Formula; Space group; System; Theory; Remark; Result; measured
GaAl2B2Sb5; Imm2; -; GGA-PBEsol; -; "Voigt–Reuss–Hill shear modulus 37.28 GPa; Hill-averaged Young's modulus 94.44 GPa; Poisson's ratio (Voigt–Reuss–Hill average) 0.267; Vickers hardness H_V from an empirical formula 5.630 GPa; aggregate compressional wave velocity V_P 4.748 km s⁻¹; transverse wave speed c_T in a polycrystalline solid 2.679 km s⁻¹"; -
In2PBi; I-42d; -; HSEsol; -; calculated electronic band gap 0.0 eV; -
Y2Rh; Fm-3m; -; vdW-DF-C09; -; lowest zone-center optical phonon frequency (negative if imaginary) 147.3 cm⁻¹; -
ordered Zn0.2Cd0.8S0.4Se0.6; No. 44; -; HSE; -; calculated electronic band gap 1.8 eV; -
Hf-Nb compound HfNb2; No. 65; -; r²SCAN; -; "mass density 10.39 g/cc; average nearest-neighbor distance ⟨d_NN⟩ 2.837 Å; cell length a 4.818 Å; unit-cell edge length b 14.46 Å; unit-cell edge length c 3.343 Å; average distance from the Hf site to its 8 nearest neighbors 2.995 Å"; -
L12 Ni3Sn; No. 221; -; vdW-DF2; -; atomic volume 14 Å^3/atom; volume = 13.03 Å³/atom (diffraction)
Au-Ag compound AuAg4; No. 87; -; GGA-PBEsol; -; enthalpy of formation 0.0 eV per atom; -
Na2MoF5 (sodium molybdenum fluoride); No. 123; -; r2SCAN+SOC; not the ground state; "maximum local spin moment 2.543 μB; maximum absolute local orbital moment 0.055 μB"; -
LaLuY2O6 (lanthanum lutetium yttrium oxide); No. 6; -; DD-RSH-CAM; -; calculated lowest direct bandgap 6.746 eV; -
KN3 (potassium nitride); No. 123; -; SevenNet-l3i5+D3(BJ) (machine-learned potential); -; "Voigt–Reuss–Hill shear modulus 6.78 GPa; Hill-averaged Young's modulus 18.78 GPa; elastic stiffness constant C11 44.68 GPa; elastic stiffness constant C12 13.68 GPa; elastic stiffness constant C13 13.94 GPa; elastic stiffness constant C33 79.56 GPa"; -
Ta2NbSnS8 (tantalum niobium tin sulfide); No. 25; -; rVV10; -; lowest zone-center optical phonon frequency (negative if imaginary) -39.81 cm⁻¹; -
Mn-Fe-Ni compound MnFe2Ni; No. 123; at 2.5 GPa; r²SCAN; -; "electronic density of states near the Fermi level (within about 0.2 eV) 0.614 states/eV per atom; average v_F 4.108 10⁵ m/s; spin polarisation of the electronic states near the Fermi level -49.08 %; maximum local spin moment 3.604 μB"; -
ScAl4N5; I-4m2; -; GGA-PBEsol; doubtful; directional harmonic mean hole mass ⟨1/m_h*⟩⁻¹ 1.300 m_e; -
Ti-Rh compound Ti2Rh; No. 139; -; GGA-PBEsol; -; "mass density 7.423 g/cc; average nearest-neighbor distance ⟨d_NN⟩ 2.656 Å; cell length a 3.030 Å; unit-cell edge length c 9.683 Å; average distance from the Rh site to its 8 nearest neighbors 2.656 Å"; "a = 3.078, c = 9.882 Å (MoSi2 type); Ti2Rh (phase not stated): density = 6.76 g/cm³"
W-V compound W2V3; No. 69; -; RPA@r2SCAN; -; enthalpy of formation 0.0 eV per atom; -
Ni-Pt-Ag-Bi compound Ni2PtAg3Bi6; No. 148; (0001) biaxial strain, ε = -0.5%; r2SCAN+SOC; -; "electronic density of states near the Fermi level (within about 0.4 eV) 0.375 states/eV per atom; E_strained − E_unstrained 0.350 meV atom⁻¹; mean in-plane stress (negative in compression) -0.518 GPa"; -
Gd-Pd-Rh-In compound Gd3Pd2Rh4In3; No. 44; -; PBEsol+U; -; calculated electronic band gap 0.0 eV; -
Hg7S2Te5; No. 160; -; r²SCAN; -; lowest zone-center optical phonon frequency (negative if imaginary) 11.19 cm⁻¹; -
Ta-V-Mo compound Ta10VMo; No. 12; -; PET-OMat-S (machine-learned potential); -; "Voigt–Reuss–Hill shear modulus 39.94 GPa; Hill-averaged Young's modulus 111.9 GPa; Poisson's ratio (Voigt–Reuss–Hill average) 0.401; aggregate compressional wave velocity V_P 3.976 km s⁻¹; transverse wave speed c_T in a polycrystalline solid 1.615 km s⁻¹; θ_D^el 209.0 K"; -
HfZrSnTe6; P312; -; HSE06+D3(BJ); -; "electronic density of states near the Fermi level (within about 0.2 eV) 0.371 states/eV per atom; Voigt–Reuss–Hill shear modulus 20.35 GPa; Hill-averaged Young's modulus 52.05 GPa; elastic stiffness constant C11 73.61 GPa; elastic stiffness constant C12 26.24 GPa; elastic stiffness constant C13 26.00 GPa"; -
Al2AsSb; P3m1; at 0.5 GPa; GGA-PBEsol; -; atomic volume 26 Å^3/atom; -
W-Pt-Ni compound WPtNi2; No. 119; -; MACE-MPA-0 (machine-learned potential); -; lowest zone-center optical phonon frequency (negative if imaginary) 137.9 cm⁻¹; -
Cs2Hg3Sn2S8 (cesium mercury tin sulfide); No. 2; -; HSE; -; "cell length a 6.834 Å; unit-cell edge length b 8.205 Å; unit-cell edge length c 9.706 Å; mass density 4.700 g/cc; average nearest-neighbor distance ⟨d_NN⟩ 2.551 Å"; a = 7.878, b = 9.157, c = 6.803 Å (on the paper's own axes), density = 5.207 g/cm³ (triclinic, X-ray)
YInN2 (yttrium indium nitride); No. 31; -; DFT-LDA; doubtful; directional harmonic mean hole mass ⟨1/m_h*⟩⁻¹ 1.191 m_e; -
half-Heusler TaPtGa; -; -; DFT-LDA; -; calculated electronic band gap 0.9 eV; -
SnGe3Se4; Pm; -; rVV10; -; "directional harmonic mean hole mass ⟨1/m_h*⟩⁻¹ 0.480 m_e; Voigt–Reuss–Hill shear modulus 15.38 GPa; Hill-averaged Young's modulus 39.18 GPa; Poisson's ratio (Voigt–Reuss–Hill average) 0.274"; -
cubic SnTe; -; -; r²SCAN; -; atomic volume 32 Å^3/atom; volume = 31.55 Å³/atom (diffraction)
Ba-Mg-In compound Ba2MgIn3; No. 8; (001) biaxial strain, ε = -0.75%; GGA-PBEsol; -; "electronic density of states near the Fermi level (within about 0.2 eV) 0.574 states/eV per atom; E_strained − E_unstrained 0.733 meV atom⁻¹; mean in-plane stress (negative in compression) -0.545 GPa"; -
Cd3Ga3As3SeS2; Cm; -; DFT-LDA; -; atomic volume 24 Å^3/atom; -
ordered Mg0.5Zn0.5O; No. 59; (100) biaxial strain, ε = +1%; optB88-vdW; -; calculated lowest direct bandgap 2.686 eV; Mg0.5Zn0.5O (alloy, P63mc): band gap = 4.5 eV (film)
LaRhGe; P4/nmm; -; vdW-DF3-opt1; -; electronic density of states near the Fermi level (within about 0.2 eV) 0.964 states/eV per atom; -
ZnCd5Te6 (zinc cadmium telluride); No. 157; -; AM05; -; calculated electronic band gap 0.9 eV; -